DFT results

compound, space group, method, result, experiment
cubic perovskite calcium titanium trioxide, -, rSCAN, volume 11 Å³ per atom, "CaTiO3 (Pnma): volume = 11.17 Å³/atom (298 K, diffraction)"
orthorhombic NbMo3, Cmmm, DFT (PBEsol), lowest optical phonon at the zone centre (negative if imaginary) 109.0 cm⁻¹, -
tetragonal Ta2V2Ni2C, I-4m2, DFT (PBE), "calculated gap between filled and empty bands at the mesh's k-points, which can be wider than the band gap (0 if under 0.1 eV) 0.00 eV", -
cubic Cs2KYCl6, Fm-3m, DFT (PBEsol), calculated band gap 5.1 eV, -